Simulation summary

At the DFT (PBEsol) level, AlBN2 in P-4m2 (-3% strain applied along the [100] axis) shows a mean atomic volume of 7.9 Å^3/atom.

According to PET-OMAD-S (machine-learned potential), TiSiC2 in P-4m2 (+0.8% strain applied along the [100] axis) has a mean atomic volume of 11.7 Å^3/atom.

According to r²SCAN+D3(BJ), SiCl2 (silicon(II) chloride) in Pnma has a mean atomic volume of 27.5 Å^3/atom. Measurements on SiCl2 (C2/c) find a volume of 30.35 Å³/atom (293 K, diffraction).

According to r²SCAN+SOC, TiPtAu in P4/nmm has a mean atomic volume of 16.1 Å^3/atom.

According to DFT-LDA, Mg2ZrGeN4 in Pmn21 has a mean atomic volume of 12.6 Å^3/atom.

At the r2SCAN meta-GGA level, GeGa2O4 in Ama2 shows a mean atomic volume of 14.7 Å^3/atom.

At the DFT-LDA level, In3Ga3S3Te2Se in P31m shows a mean atomic volume of 26.2 Å^3/atom.

At the DFT (PBEsol) level, TiS2 (titanium disulphide) in P42/mnm shows a mean atomic volume of 18.9 Å^3/atom. Experimentally, TiS2 (C2/m) has a volume of 39.12 Å³/atom (diffraction).

According to MS0, Ga5AlP5As in P3m1 has a mean atomic volume of 20.8 Å^3/atom.

At the DFT (PBEsol) level, BaScSiF in P4/nmm ((100) in-plane biaxial strain of +1.5%) shows a mean atomic volume of 24.7 Å^3/atom.

At the TPSS level, CaSc2B2O7 in R32 (at 2 GPa) shows a mean atomic volume of 15.4 Å^3/atom.

At the r2SCAN meta-GGA level, Zn2SnSiO6 in R3 shows a mean atomic volume of 10.1 Å^3/atom.

At the vdW-DF2 level, Ga2AlInAs3Sb in Cm (-1% biaxial strain in the (100) plane) shows a mean atomic volume of 28.5 Å^3/atom.

At the PET-OMat-S (machine-learned potential) level, Au3GaSb2 in I4/mmm shows a mean atomic volume of 23.1 Å^3/atom.

At the HSE06 hybrid DFT level, Sc2Ru3Sn in C2/m shows a mean atomic volume of 16.1 Å^3/atom.

At the DFT-LDA level, Pb4CdS5 in I4 shows a mean atomic volume of 24.2 Å^3/atom.